formula	space group	system	measured	functional	remark	ionization energy [eV]
YNbO₄(100)	No. 4	d_slab = 5.1 Å	-	PBE	-	6.8
Sn₃S₄Se₂	-	2D form	-	HSE06@PBE	doubtful	6.6
InGaSe₂	No. 160	2D form, 1L	-	PBE+D3	doubtful	5.9
SnScSbTe4	-	sheet	-	PBE	doubtful	4.2
rutile GeO₂(100)	No. 136	d_slab = 6.6 Å	-	PBE	-	8.4
Li₃AgCl₃Br(100)	No. 107	d_slab = 10.3 Å	-	PBEsol	-	5.9
Cu2InGaO4	P-3m1	(10-10) surface, 10.9 Å film	-	PBEsol	-	5.1
Cs₂TiCl₄Br₂(110)	No. 44	d_slab = 18.0 Å	-	PBE	-	6.1
SnSiO4	C2221	(110) surface, 10.5 Å film	-	PBE	-	8.3
Li₃AgPCl(112̄0)	No. 160	d_slab = 10.6 Å	-	HSE06@PBE	-	4.9
SnGeSe₂	No. 26	2D form, 2-layer slab	-	LDA	doubtful	4.9
MoWS₄	No. 12	2D form, 1L	-	AM05	-	5.9
Sr₂F₃Cl(112̄0)	No. 160	d_slab = 8.3 Å	-	PBE0@PBE	-	8.0
Ga₂NAs(112̄0)	No. 160	d_slab = 7.3 Å	-	PBEsol+D3	-	4.9
β-Lu₂Si₂O₇(110)	-	d_slab = 16.0 Å	-	PBE	-	6.5
GeSc₂Te₄(100)	No. 119	d_slab = 8.7 Å	-	SCAN	-	4.7
GeSb₂Te₄	No. 160	2D form, 1L	-	rev-vdW-DF2	doubtful	5.3
rock salt AgCl(001)	-	d_slab = 14.0 Å	AgCl (Fm-3m): ionisation energy = 6 eV (photoemission threshold)	LDA	-	5.8
ZrSe₂	No. 194	2D form, 3-layer slab	ZrSe2 (P-3m1): ionisation energy = 6.12 eV (single crystal, (001) face, photoemission)	LDA	-	6.0
TiSnPtSe₆	No. 8	2D form, 2-layer slab	-	PBE+D3(BJ)	-	5.3
GaP	-	(110) film, about 10 Å thick, with Sb for the outermost P	-	r2SCAN+SOC	-	4.2
alpha-GeS	-	2D form, 4-layer slab	GeS (orthorhombic (GeS-type, Pnma)): ionisation energy = 5.7 eV (photoemission)	r2SCAN	-	5.1
Al₂B₃As₅(112̄0)	No. 160	d_slab = 3.6 Å	-	PBEsol	-	5.5
ZrO₂	-	(010) surface slab, ca. 8 Å thick, outermost zirconium exchanged for tin	-	PBE	-	5.8
HgP₄(010)	No. 14	d_slab = 15.6 Å	-	optB86b-vdW	-	5.1
MnBi₂Te₄	No. 166	2D form, 2-layer slab	-	optB88-vdW	-	4.7
AgInTe2	R3m	(11-20) surface, 8.8 Å film	-	PW91	-	4.6
3R-MoSe2	R3m	sheet, 1 layer	-	HSE06@PBE	-	5.4
zinc-blende ZnSe	F-43m	(110) surface, 12.2 Å film	ionisation energy = 6.82 eV ((110) face, photothreshold)	HSE06	-	6.3
alpha-quartz SiO₂(0001)	-	d_slab = 7.4 Å	SiO2 (amorphous): ionisation energy = 9.4 eV	HSE06@PBE	-	9.8
OsSbSe	P21/c	(010) surface, 12.6 Å film	-	PBE	-	4.7
antifluorite Mg₂Sn(111)	-	d_slab = 15.6 Å	-	RPBE	-	3.2